[HSE06] ScGa3 (Fm-3m): computed band-gap energy = 0.00 eV; vs lab value: ScGa3 (Pm-3m): band gap 0 eV (a metal, no gap)
[HSE06] MgAg2SbS4 (I-42m): computed band-gap energy = 0.00 eV
[LDA] Sn3PtS4Se4 (P3m1): computed band-gap energy = 0.93 eV
[PBEsol+DMFT] MnFe5 (P2/m): computed band-gap energy = 0.00 eV
[HSE06] CsLaZnTe3 (Cmcm): computed band-gap energy = 2.34 eV; vs lab value: band gap 2.12 eV (orthorhombic, approximate)
[PBEsol] Zn4TeSe3 (P-43m): computed band-gap energy = 1.00 eV
[HSE06] wurtz-stannite MgCu2SiS4: computed band-gap energy = 3.10 eV; vs lab value: band gap 3.2 eV (powder, UV/Vis/NIR diffuse reflectance)
[HSE06] Ca3SnSe4 (P4/mmm), -2.4% biaxial strain in the (001) plane, other dimensions held: computed band-gap energy = 0.50 eV
[BEEF-vdW] BeCd2ZnTe4 (R3m): computed band-gap energy = 0.85 eV
[SOGGA] MoRu2Ni (P4/mmm): computed band-gap energy = 0.00 eV
[TM] zinc-blende BN, uniaxial strain ∥ [001]: +2.4%: computed band-gap energy = 4.16 eV; vs lab value: unstrained BN (zincblende, F-43m): band gap 6.3 eV (single crystal, indirect, band edge emission)
[r2SCAN0] CdHg2Zn2S5 (Imm2): computed band-gap energy = 2.33 eV
[HISS] ScLaPt2Al2 (P-3m1), under 4 GPa pressure: computed band-gap energy = 0.00 eV
[sX-LDA] Hg3Be5S5Se3 (P3m1): computed band-gap energy = 0.00 eV
[HSE06] Nb2Pt3Zn (P4/mmm): computed band-gap energy = 0.00 eV
[r2SCAN+D3(BJ)] vulcanite CuTe (Pmmn), +1.5% equibiaxial strain in (001): computed band-gap energy = 0.00 eV
[r2SCAN] Cs2TiCl6 (P-3m1): computed band-gap energy = 2.53 eV; vs lab value: Cs2TiCl6 (Fm-3m): optical gap 2.54 eV (film, optical absorption onset)
[TASK] CaF2 (P-62m): computed band-gap energy = 9.44 eV; vs lab value: CaF2 (Fm-3m): band gap 11.8 eV
[LDA] NiGaO3 (P6_3/mmc), -1% equibiaxial strain in (11-20): computed band-gap energy = 0.00 eV
[HSE06] Sc3Al2N5 (R-3m), +3% equibiaxial strain in (0001): computed band-gap energy = 1.55 eV
[HSE06] SrLaO4 (Cm): computed band-gap energy = 0.00 eV
[LDA] Ba2OS (R-3m): computed band-gap energy = 1.81 eV
[HSE06+D3(BJ)] InAlTe3 (C2/m): computed band-gap energy = 0.47 eV
[r2SCAN] AlInN2 (P-4m2), uniaxial strain ∥ [100]: +2%: computed band-gap energy = 1.46 eV; vs lab value: Al0.5In0.5N (alloy, wurtzite, P63mc): optical gap 2.56 eV (film, sputtered on sapphire, degenerate n-type 10^20-10^21 cm-3, Burstein-Moss shifted)
[HSE06] SnTe2 (P-3m1): computed band-gap energy = 0.00 eV
[HSE06] Mg5Se4Te (R3m): computed band-gap energy = 2.40 eV
[PBE0+SOC] stannite Cu2HgSiTe4 (I-42m), +1.6% uniaxial strain along [100]: computed band-gap energy = 1.20 eV
[optB86b-vdW] MgCdNb2S7 (C2): computed band-gap energy = 0.54 eV
[PBEsol] Nb2Rh4ZnHg (Cmmm): computed band-gap energy = 0.00 eV
[vdW-DF3-opt1] HfZrMoRh (P4mm): computed band-gap energy = 0.00 eV
[HSE06] LiBeSb (F-43m): computed band-gap energy = 1.30 eV
[HSE06] hexagonal PdTe, +1% biaxial (0001) strain at constant perpendicular cell length: computed band-gap energy = 0.00 eV; vs lab value: unstrained PdTe (P63/mmc): band gap 0 eV (a metal, no gap)